Benchmark for Na4Al3Ge3O12Br (P-43n)

### Volume
| source | value | notes |
|---|---|---|
| r2SCAN | 16.33 Å³/atom | calculated |
| experiment | 16.35 Å³/atom | diffraction |